First-principles data

Task: estimate the DFT-HSE06 result for La₅CoSn intermetallic (P4/mmm, #123) (-2.4% biaxial strain in the (001) plane).
Answer: density of states within about 0.2 eV of the Fermi level 0.774 states/eV per atom

Q: What does DFT (LDA) give for CsPdO6Br (P312)?
A: The calculated band gap is 1.40 eV.

Q: What does DFT-r2SCAN give for AcCuTeO₆ (P312, #149)?
A: The magnetic moment is 0.22 μB per atom.

Q: What does DFT-r2SCAN give for Hg₃Zn₅S₆Te₂ (P3m1, #156) (+0.5% uniaxial strain along [0001])?
A: The volume is 24.2 Å³ per atom.

Task: estimate the rVV10 result for C10F8 (P21/c) (at 1 GPa) (remark: without LO-TO splitting).
Answer: highest zone-center phonon 1634 cm⁻¹

Q: What does DFT (LDA) give for scandium cobalt lead germanide (Sc₃CoPb₃Ge₂) (P6̄2m, #189)?
A: The density of states within about 0.2 eV of the Fermi level is 0.870 states/eV per atom and the largest spin moment on one atom is 0.000 μB.

Q: What does PBEsol+SOC give for ordered Ge₀.₉Sn₀.₁ (I4̄, #82) (+0.8% biaxial strain in the (001) plane)?
A: The density of states within about 0.2 eV of the Fermi level is 0.019 states/eV per atom.

Task: estimate the HSEsol result for Ni₆CuAgIn₄ intermetallic (I4/mmm, #139).
Answer: density of states within about 0.4 eV of the Fermi level 0.337 states/eV per atom

Task: estimate the SCAN result for LiSb₃O₈ (C2/m, #12) (remark: doubtful: it includes the strain energy of another functional's geometry).
Answer: formation energy -1.43 eV per atom

Q: What does DFT (LDA) give for SnSSe (P2, #3)?
A: The formation energy is -0.30 eV per atom.

Task: estimate the DFT-r2SCAN result for cesium zinc iodide (CsZn₂I₅) (C2, #5).
Answer: formation energy -1.14 eV per atom

Task: estimate the DFT-PBEsol result for HfZr2VN4 (Cm) (+1.5% uniaxial strain along [100]).
Answer: longest distance from N to its first shell of neighbours 2.306 Å and mean transverse strain -0.399 %

Q: What does DFT-r2SCAN give for ZrGa6 (Fm-3m)?
A: The density of states within about 0.2 eV of the Fermi level is 0.432 states/eV per atom.

Q: What does DFT (LDA) give for Au₃Cd intermetallic (I4/mmm, #139)?
A: The volume is 17.2 Å³ per atom.
Measurements on Au3Cd (P4/mmm) find a volume of 17.46 Å³/atom (diffraction).

Task: estimate the DFT-PBEsol result for lanthanum copper antimonide (La₃Cu₃Sb₄) (I4̄3d, #220) (-1.5% biaxial strain in the (110) plane).
Answer: volume 22.7 Å³ per atom

Q: What does DFT-PBEsol give for lithium ruthenium carbide (LiRu₃C) (Pm3̄m, #221)?
A: The density of states within about 0.2 eV of the Fermi level is 1.270 states/eV per atom, the shear modulus (Hill average) is 107.8 GPa, the Young's modulus (Hill average) is 280.3 GPa, the elastic constant C11 is 493.0 GPa, the elastic constant C12 is 103.7 GPa and the elastic constant C44 is 70.97 GPa.

Q: What does r2SCAN+D3(BJ) give for C8H20AsLiO4 (C2/c) (remark: doubtful: two programs disagree under rVV10)?
A: The lattice constant a is 12.83 Å and the lattice constant b is 8.005 Å.

Task: estimate the DFT-PBEsol result for Pb3Mg3Se2Te4 (Cm).
Answer: formation energy -0.56 eV per atom

Q: What does SCAN+rVV10 give for BaGa₂GeO₆ (R3̄, #148) (remark: doubtful)?
A: The hole mass (harmonic mean over directions) is 1.828 m_e.

Task: estimate the DFT-PBEsol result for RaCaScPO₆ (F4̄3m, #216).
Answer: formation energy -2.83 eV per atom

Q: What does DFT-HSE06 give for Mg2Pb3Se3S2 (Imm2) (-1.5% uniaxial strain along [100])?
A: The lattice constant a is 3.990 Å, the lattice constant b is 5.928 Å, the lattice constant c is 20.93 Å, the density is 6.515 g/cm³, the mean distance to the nearest neighbour is 2.760 Å and the shortest distance from Pb to its first shell of neighbours is 2.824 Å.

Task: estimate the GW (G0W0@PBE) result for calcium cadmium phosphide (CaCd₂P₂) (P3̄m1, #164) (+2% biaxial strain in the (0001) plane).
Answer: calculated band gap 1.23 eV
When unstrained CaCd2P2 (P-3m1) is measured, the band gap is 1.58 eV (powder, photoluminescence).

Task: estimate the DFT-HSE06 result for Ruddlesden-Popper K₃Zn₂F₇.
Answer: onset of strong absorption (10 per μm) 8.408 eV, reflectance at 589 nm 3.095 %, refractive index at 589 nm 1.427, extinction coefficient at 589 nm 0.000, refractive index at 193 nm 1.512 and extinction coefficient at 193 nm 0.000

Task: estimate the DFT-HSE06 result for Ti₃SbO₂ (P3̄m1, #164) (at 9 GPa).
Answer: volume 12.1 Å³ per atom

Task: estimate the MACE-MPA-0 (machine-learned potential) result for Sc3CoAg2 (P4/mmm) (remark: without LO-TO splitting).
Answer: highest zone-center phonon 227 cm⁻¹

Q: What does PET-OMat-S (machine-learned potential) give for Nb₂Ni₅Al intermetallic (Pmmm, #47) (remark: doubtful: it relaxed to a cell whose proportions differ from the given one's by over 8%; without LO-TO splitting)?
A: The highest zone-center phonon is 341 cm⁻¹.

Task: estimate the DFT (LDA) result for Sr2FeTaO6 (P4/mmm).
Answer: density of states within about 0.2 eV of the Fermi level 0.267 states/eV per atom, spin polarisation near the Fermi level -44.99 % and largest spin moment on one atom 3.130 μB

Q: What does rev-vdW-DF2 give for Ge₃C₂ (I4̄m2, #119) (at 4 GPa)?
A: The volume is 13.8 Å³ per atom.

Task: estimate the DFT-r2SCAN result for MgZn5Se6 (R32).
Answer: density 4.882 g/cm³, mean distance to the nearest neighbour 2.420 Å, lattice constant a 7.268 Å, lattice constant c 18.40 Å and mean distance from the Zn site to its 5 nearest neighbours 2.695 Å

Q: What does DFT-PBEsol give for NiPtRu₆ intermetallic (P4/nmm, #129)?
A: The density of states within about 0.4 eV of the Fermi level is 1.158 states/eV per atom.

Task: estimate the PET-MAD-S 1.6 (machine-learned potential) result for lutetium scandium indium fluoride (LuSc₃In₂F₁₄) (Imm2, #44).
Answer: formation energy -3.81 eV per atom

Q: What does DFT-HSE06 give for LiAgIn₂Sn₂Se₈ (Imm2, #44)?
A: The calculated smallest direct gap is 1.079 eV.